1. EuMg2Bi2 [P-3m1]: DFT (PBEsol) average volume per atom 30.1 Å³ per atom [observed: volume = 30.90 Å³/atom (173 K, diffraction)]